DFT results

| formula | space group | system | method | remark | result | measured |
|---|---|---|---|---|---|---|
| Ti2VPd | P42/mmc | - | PBEsol | - | lowest ω$_{opt}$(Γ) (< 0 if imaginary) 138.8 cm-1 | - |
| Cu3Au-type Pt$_{3}$Mg | - | - | LDA | - | calculated energy band gap 0.00 eV | - |
| PbNbNO$_{2}$ | I4cm, tetragonal | - | PBEsol | - | cell volume per atom 13.5 Å³ per atom | - |
| triclinic CaGe$_{2}$O$_{5}$ | - | - | r2SCAN | without LO-TO splitting | highest optical phonon frequency at Γ 876 cm-1 | - |
| B2 CoGa | Pm-3m | +2% uniaxial strain along [001], other dimensions held | LDA | - | strain energy 3.462 meV atom⁻¹; uniaxial normal stress (compression negative) 4.649 GPa | - |
| cotunnite-type ZrO2 | Pnma | - | HSE06+BSE | - | refractive index at 589 nm including excitonic effects 2.456 | ZrO2 (phase not stated): refractive index 2.1 (at 633 nm) |
| As2OSeS | P1 | - | HSE06+D3(BJ) | - | calculated lowest direct band-gap energy E$_{dir}$ 1.488 eV | - |
| BeCdSSe | Pmc21 | - | PBEsol | - | polycrystalline shear wave velocity 2.451 km s⁻¹; θ$_{D}$^el 299.4 K | - |
| HfZr$_{3}$O$_{8}$ | P1, triclinic | - | PBEsol | - | hole eff. mass (directional harmonic avg.) 1.921 m0; arithmetic mean of the Voigt and Reuss shear moduli 106.5 GPa; polycrystalline Young's modulus (Hill) 273.7 GPa; highest phonon frequency at q = 0 for the cell used in the calculation 715.2 cm-1; ΔE$_{mix}$ vs. Pca21 HfO$_{2}$ and Pca21 ZrO$_{2}$ 0.150 meV atom⁻¹; ν$_{VRH}$ 0.285 | - |
| Pt$_{3}$CuAl$_{2}$ | P3m1, trigonal | +2.4% biaxial strain in the (0001) plane | r2SCAN | - | (0001) out-of-plane strain -1.885 % | - |
| PdHgF$_{6}$ | R$\bar{3}$, rhombohedral | - | r2SCAN | - | electron effective mass 2.50 m0 | - |
| LaFeNiSi$_{2}$ | I$\bar{4}$m2, tetragonal | - | PBEsol | without LO-TO splitting | highest optical phonon frequency at Γ 383 cm-1 | - |
| LaTaO$_{4}$ | P2/c, monoclinic | - | HSE06 | - | calculated lowest direct band-gap energy E$_{dir}$ 5.825 eV | - |
| VB | Pnma, orthorhombic | - | PET-OMat-S (machine-learned potential) | without LO-TO splitting | highest optical phonon frequency at Γ 779 cm-1 | - |
| orthorhombic LaScO$_{3}$ | Pnma, orthorhombic | - | GW (G0W0@HSE06) | - | calculated energy band gap 6.87 eV | band gap 6.0 eV (onset of optical conductivity) |
| BiAs$_{3}$S$_{2}$Te$_{4}$ | R3m, rhombohedral | - | r2SCAN+D3(BJ) | without LO-TO splitting | highest optical phonon frequency at Γ 246 cm-1 | - |
| Sc$_{2}$AlGaN$_{4}$ | C2/m, monoclinic | - | HISS | - | bulk elastic modulus 251 GPa | - |
| CuPdP | F$\bar{4}$3m, cubic | - | HSE06 | - | bulk elastic modulus 143 GPa | - |
| BiSe$_{2}$ | Ibam, orthorhombic | - | r2SCAN | - | lowest ω$_{opt}$(Γ) (< 0 if imaginary) -26.72 cm-1 | - |
| HfO$_{2}$ | C2/m, monoclinic | - | HSE06+BSE | - | exciton binding energy (lowest direct state) 1.090 eV; lowest bright exciton energy 5.782 eV; refractive index at 589 nm including excitonic effects 2.011 | HfO2 (phase not stated): refractive index 1.95 (infrared) |
| Cu$_{2}$CdGeTe$_{2}$Se$_{2}$ | Fmm2, orthorhombic | - | SG4 | - | electronic DOS in a window of about ±0.4 eV centered on the Fermi energy 0.139 states/eV per atom | - |
| AgGaSe$_{2}$ | Pmn2$_{1}$, orthorhombic | - | optB88-vdW | - | calculated energy band gap 0.00 eV | AgGaSe2 (I-42d): band gap 1.81 eV (298 K, direct) |
| GaNbF$_{6}$ | Fm$\bar{3}$m, cubic | - | vdW-DF | - | electron effective mass 4.10 m0 | - |
| RbLuO2 | P63/mmc | - | PBEsol | - | long-wavelength index of refraction (isotropic average) 1.977; optical birefringence (extraordinary minus ordinary) -0.102 | - |
| D03 Fe$_{3}$Si | - | -1.6% uniaxial strain along [001] | HSE06 | - | magnetization M 2.06 μB/atom | unstrained Fe3Si (Fm-3m): saturation moment per atom 1.2 μB (saturation magnetization) |
| Li$_{2}$TlAlSe$_{2}$S$_{2}$ | C2, monoclinic | - | HSE06 | - | calculated lowest direct band-gap energy E$_{dir}$ 2.132 eV | - |
| La3YSc4Sb4 | I4mm | +3.6% shear strain between [001] and [100] | r2SCAN | - | mean NN distance 3.109 Å; distance from scandium to the closest atom in its first coordination shell 3.034 Å; maximum first-shell Sc–neighbour separation r$_{max}$ 3.175 Å | - |
| SiH3I | Cmc21 | at 4 GPa | HSE06+D3 | - | lowest ω$_{opt}$(Γ) (< 0 if imaginary) 34.64 cm-1 | - |
| PbGe$_{8}$Si$_{3}$ | P3m1, trigonal | +0.75% shear strain between [1-100] and [11-20] | vdW-DF | - | strain energy 0.074 meV atom⁻¹; τ$_{shear}$ 0.198 GPa | - |
| AuRhF4 | Cmmm | - | r2SCAN+D3(BJ) | - | electron effective mass 0.72 m0 | - |
| FrTlIBr | P2/m, monoclinic | - | PBEsol | - | average high-frequency dielectric constant 3.891; long-wavelength index of refraction (isotropic average) 1.973 | - |
| Cu$_{2}$STe | I$\bar{4}$2d, tetragonal | - | LDA | doubtful: it relaxed to a cell whose proportions differ from the given one's by over 8%; without LO-TO splitting | highest optical phonon frequency at Γ 382 cm-1 | - |